Task: estimate the PET-OMat-S (machine-learned potential) result for O'3-NaNiO2 (C2/m).
Answer: V/N 10 A^3/atom
As measured, it has a volume of 9.98 Å³/atom (diffraction).